Task: estimate the HSE06 hybrid DFT result for LaAgCdSb2 (P3m1) (at 1 GPa).
Answer: calculated band gap 0.52 eV

Q: What does SOGGA11-X give for ordered CdSe₀.₆Te₀.₄ (Imm2, No. 44)?
A: The calculated smallest direct gap is 2.651 eV.
Measurements on CdSe0.6Te0.4 (hexagonal, P63mc) find a band gap of 1.55 eV (film, optical absorption).